How well do first-principles methods describe C8H12I2 (C2/c)?

### Volume
| source | value | notes |
|---|---|---|
| r2SCAN+rVV10 | 11.56 Å³/atom | calculated |
| experiment | 12.20 Å³/atom | 143 K, diffraction |